First-principles data

1. La3 Si2 (P4/mbm, No. 127): GGA-PBEsol net magnetization 0.0 μB/atom
2. B20 MnSi: GGA-PBEsol net magnetization 0.5 μB/atom; vs measured: saturation moment per atom 0.2 μB (magnetization measurement)
3. Gd1 S3 Sc1 (Pnma, No. 62): AM05 (remark: in its own antiferromagnetic order) net magnetization 0.0 μB/atom
4. Heusler Mn₂VGa: revPBE+D3 net magnetization 0.5 μB/atom; vs measured: saturation moment per atom 0.45 μB (polycrystal, 5 K, SQUID VSM magnetisation)
5. hcp Gd (P6₃/mmc, No. 194): HSE net magnetization 7.9 μB/atom; vs measured: saturation moment per atom 7.6 μB (from low-temperature saturation magnetisation)
6. A15 Nb3Al (Pm-3n): revPBE+D3 net magnetization 0.0 μB/atom
7. Ba2 Bi1 Fe1 S5 (Pnma, No. 62): r²SCAN (remark: in its own antiferromagnetic order) net magnetization 0.0 μB/atom
8. Ba1 Fe1 O10 Si4 (P4/ncc, No. 130): PBE+D3 (remark: D3 may have made this false; in its own antiferromagnetic order) net magnetization 0.0 μB/atom